First-principles data

DFT (PBEsol) run on Al₄PAsSb₂ (Cm) finished: atomic volume = 25 Å3/atom
DFT (PBE) run on Cs2CoS2 (Ibam) finished: atomic volume = 32 Å3/atom
PET-OMAD-S (machine-learned potential) run on HfSnS₄ (Imma) finished: atomic volume = 23 Å3/atom
DFT (PBE) run on LiFeSSe (P3m1) finished: atomic volume = 19 Å3/atom
PW91 run on BaCaRu₂O₆ (Fm-3m) finished: atomic volume = 13 Å3/atom
DFT (PBEsol) run on wurtzite MgO finished: atomic volume = 12 Å3/atom; vs measured: MgO (Fm-3m): volume 9.35 Å³/atom (300 K, diffraction)
DFT (PBE) run on CsKNO₈Br (F222) finished: atomic volume = 19 Å3/atom
DFT (PBEsol) run on Ga₂AsBr (Pmn2₁) finished: atomic volume = 28 Å3/atom
SevenNet-l3i5 (machine-learned potential) run on Fe₄CoPt₅ (P4/mmm) finished: atomic volume = 14 Å3/atom
DFT (r2SCAN) run on Co2NiSi6 (P-3m1) finished: atomic volume = 13 Å3/atom
PBE+D3(BJ) run on ZrBr₄ (P2/c) finished: atomic volume = 32 Å3/atom
SevenNet-0 (machine-learned potential) run on AlBAsSb (R3m) (remark: doubtful: it relaxed to a cell whose proportions differ from the given one's by over 8%) finished: atomic volume = 20 Å3/atom
MACE-MPA-0 (machine-learned potential) run on ilmenite KSbO₃ finished: atomic volume = 16 Å3/atom; vs measured: volume 15.11 Å³/atom (diffraction)
optB88-vdW run on Ni₃PtGe₂Si₂ (Pm) finished: atomic volume = 14 Å3/atom
PET-OMAD-S+D3(BJ) (machine-learned potential) run on ScSbTe₃ (P2/m) finished: atomic volume = 28 Å3/atom
GFN1-xTB (tight binding) run on ordered AlP₀.₇₅As₀.₂₅ (Amm2) finished: atomic volume = 21 Å3/atom
DFT (PBE) run on ScTaO₄ (Cmc2₁) finished: atomic volume = 13 Å3/atom
revPBE run on Ba2LaPO6 (Fm-3m) finished: atomic volume = 15 Å3/atom
PET-MAD-S 1.6 (machine-learned potential) run on HfMoP (P-62m) finished: atomic volume = 16 Å3/atom
rigid-ion Morse (force field) run on ScAlO₃ (R3c) finished: atomic volume = 10 Å3/atom; vs measured: ScAlO3 (Pnma): volume 9.30 Å³/atom (283 K, diffraction)
PET-MAD-S 1.6 (machine-learned potential) run on ordered InBr₀.₅I₀.₅ (Amm2) finished: atomic volume = 35 Å3/atom
PET-MAD-S 1.6+D3(BJ) (machine-learned potential) run on ordered SnS₁.₅Se₀.₅ (Pmc2₁) finished: atomic volume = 24 Å3/atom
PBE+D3(BJ) run on portlandite CaH₂O₂ finished: atomic volume = 11 Å3/atom; vs measured: volume 10.96 Å³/atom (diffraction)
DFT (LDA) run on ZrN (P6₃/mmc) finished: atomic volume = 11 Å3/atom; vs measured: ZrN (Fm-3m): volume 11.99 Å³/atom (diffraction)
SevenNet-0 (machine-learned potential) run on tetragonal ZrO₂ finished: atomic volume = 12 Å3/atom; vs measured: volume 11.13 Å³/atom (diffraction)
DFT (PBE) run on ZrFePdSi₂ (I-4m2) finished: atomic volume = 15 Å3/atom
PET-OMat-S (machine-learned potential) run on Ti₇C₂N₅ (C2/m) finished: atomic volume = 10 Å3/atom
SevenNet-0 (machine-learned potential) run on NbLi (Pm-3m) finished: atomic volume = 15 Å3/atom
DFT (PBEsol) run on Ca₃Ag₃SbP₂ (P-62m) finished: atomic volume = 21 Å3/atom
PET-OMAD-S (machine-learned potential) run on ordered AlAs₀.₇₅Sb₀.₂₅ (Pmm2) finished: atomic volume = 24 Å3/atom
DFT (PBEsol) run on Ni (Fm-3m) finished: atomic volume = 10 Å3/atom; vs measured: volume 10.94 Å³/atom (293 K, diffraction)
PET-OMat-S (machine-learned potential) run on CrFe₂ (P-3m1) finished: atomic volume = 11 Å3/atom